crystal	symmetry	case	functional	remark	result	experiment
1T-PdTe2	-	pressure: 6 GPa	DFT (PBEsol)	without LO-TO splitting	highest Γ-point phonon frequency 203 cm-1	-
monoclinic Na8 Ni5 O10	Cm	-	PBE+U	-	maximum local spin moment 1.060 Bohr magnetons	-
β-SiBr4	-	pressure: 0.5 GPa	PBEsol+D3(BJ)	doubtful	hole effective mass (harmonic mean over directions) 2.731 m₀	-
monoclinic ordered CdS0.75Se0.25	Pm	-	r2SCAN meta-GGA	-	mass density 4.949 g/cm^3; mean nearest-neighbour distance 2.558 Å; unit-cell edge length a 10.29 Å; b-axis lattice constant 4.202 Å; c-axis length 10.29 Å; lattice angle β of the conventional cell 109.6 °	-
monoclinic B1 Ga1 Sb2	Cm	-	DFT (PBE)	-	computed electronic band gap 0.0 eV	-
trigonal Cu1 Ni1 Ru1	P3m1	keeping the CoNiCu lattice	DFT (PBEsol)	-	average DOS within approximately ±0.2 eV of the Fermi level 0.999 states/eV per atom; direction-averaged Drude plasma frequency 6.740 eV; free-carrier plasma energy in the ab plane 7.205 eV; unscreened plasma frequency along c 5.698 eV; mean ρ0 × λ over crystal directions 5.812 10⁻¹⁶ Ω m²; resistivity–mean free path product in the basal plane 5.064 10⁻¹⁶ Ω m²	-
HfZr2N3	I4/mmm	-	r2SCAN meta-GGA	doubtful: it includes the strain energy of another functional's geometry	heat of formation -2.0 eV atom⁻¹	-
monoclinic Co2 Ni1 Pt5 Si8	Cm	uniaxial strain ε = +2% along [100]	DFT (PBEsol)	-	unit-cell edge length a 11.98 Å; b-axis lattice constant 6.841 Å; c-axis length 5.344 Å; mass density 10.44 g/cm^3; mean nearest-neighbour distance 2.325 Å; minimum first-shell distance around Ni 2.356 Å	-
SnSiO4	P2	+2.4% biaxial strain in the (100) plane	vdW-DF-cx	-	computed minimum direct energy gap 2.098 eV	-
Al2PAs	R3m	on the lattice of Ga2PAs	DFT (PBE)	-	mean nearest-neighbour distance 2.413 Å; average distance from the Al site to its 4 nearest neighbors 2.436 Å	-
Bi5 S9 Sb1	-	nanosheet	DFT-LDA	-	VBM depth below vacuum 6.4 eV	-
TiSiO4	Cmmm	-	DFT-LDA	-	unit-cell edge length a 6.194 Å; b-axis lattice constant 6.242 Å; c-axis length 2.770 Å; mass density 4.340 g/cm^3; mean nearest-neighbour distance 1.813 Å; minimum first-shell distance around Si 1.793 Å	-
monoclinic ordered W0.5Mo0.5S2	C2/m	pressure: 6 GPa	HSEsol	-	computed electronic band gap 0.9 eV	W0.5Mo0.5S2 (alloy, P63/mmc) at ambient pressure: band gap 1.4 eV (photoluminescence at ambient conditions)
S1 Se3 Sn1 Ti1	-	nanosheet	DFT (PBE)	-	E_vac − EF 5.8 eV	-
orthorhombic O2 Si1	Pna21	-	HSE06@PBE	-	computed minimum direct energy gap 7.444 eV	O2 Si1 (P42/mnm): optical gap 8.75 eV (single crystal, 290 K, optical absorption threshold)
orthorhombic Mo3 Ru1 Si8	Cmmm	-	r2SCAN meta-GGA	-	computed electronic band gap 0.0 eV	-